Computed values

Crystal; Space group; lab value; Functional; Remark; top zone-centre optical mode [cm^-1]
zirconium titanate; P-4m2; ZrTiO4 (alloy, Pbcn): highest zone-centre phonon = 799 cm⁻¹ (Raman spectroscopy); PET-MAD-S 1.6 (machine-learned potential); without LO-TO splitting; 682